Calculated properties

* cubic CuCo4Hf (F-43m, No. 216): r2SCAN mean atomic volume 13 Å3/atom
* monoclinic GaSrLiN2 (C2/m, No. 12): r2SCAN mean atomic volume 13 Å3/atom; vs experimental value: volume 13.00 Å³/atom (diffraction)
* Fe2O(CO3)2 (P21/c): r2SCAN+U mean atomic volume 18 Å3/atom
* monoclinic Pd2Mn3Te8 (C2/m, No. 12): r2SCAN+rVV10 mean atomic volume 26 Å3/atom
* cubic AlMoTiHf (F-43m, No. 216): r2SCAN mean atomic volume 17 Å3/atom
* hexagonal InAgLa (P-62m, No. 189): r2SCAN mean atomic volume 26 Å3/atom
* Sc6Ni2Sb (Immm): r2SCAN mean atomic volume 21 Å3/atom
* tetragonal Au5La4Sr (P4/mmm, No. 123): r2SCAN mean atomic volume 27 Å3/atom
* cubic GaZnLi2 (F-43m, No. 216): r2SCAN mean atomic volume 14 Å3/atom
* monoclinic BeAgCsCl4 (P21/m, No. 11): r2SCAN+rVV10 mean atomic volume 25 Å3/atom
* C16H10Br12 (P-1): r2SCAN+rVV10 mean atomic volume 17 Å3/atom; vs experimental value: volume 17.33 Å³/atom (298 K, diffraction)
* tetragonal CoMgLa2 (P4/mmm, No. 123): r2SCAN mean atomic volume 27 Å3/atom
* orthorhombic Sn4PtPdSr2 (Amm2, No. 38): r2SCAN mean atomic volume 25 Å3/atom
* triclinic Ti18Mn3BaO38 (P-1, No. 2): r2SCAN+U mean atomic volume 11 Å3/atom; vs experimental value: Ti18Mn3BaO38 (R-3): volume 10.95 Å³/atom (diffraction)
* orthorhombic Zn6Au6Ca (Immm, No. 71): r2SCAN mean atomic volume 17 Å3/atom
* hexagonal ZnSc6As2 (P-62m, No. 189): r2SCAN mean atomic volume 21 Å3/atom